First-principles data

1. orthorhombic BiCuNi2O6 (space group Cmmm): HSE06+D3 volume 10.6 Å³/atom
2. tetragonal GeS4 (space group I4_1/amd): r2SCAN+rVV10 volume 26.6 Å³/atom
3. tetragonal CrN2Th (space group P4/mmm): r2SCAN volume 13.2 Å³/atom
4. triclinic GaNi5Ti6 (space group P-1): r2SCAN volume 13.8 Å³/atom
5. triclinic CrMgO6Pr2 (space group P-1): HSE06 volume 11.5 Å³/atom
6. rhombohedral N2WZn (space group R3m): r2SCAN volume 10.5 Å³/atom
7. triclinic MgSO3·5H2O (space group P1): r2SCAN+rVV10 volume 8.7 Å³/atom
8. trigonal As2Ca3 (space group P-3m1): r2SCAN+rVV10 volume 28.0 Å³/atom
9. Fe3Mo2F15 (space group C2/m): r2SCAN+U volume 17.1 Å³/atom
10. monoclinic ordered In0.5GaAl0.5O3 (space group C2/c): r2SCAN volume 11.0 Å³/atom
11. Hf6Zr2C (space group R3m): r2SCAN volume 20.6 Å³/atom
12. marcasite-type OsP2 (space group Pnnm): r2SCAN+rVV10 volume 14.7 Å³/atom; vs measured: volume 14.64 Å³/atom (diffraction)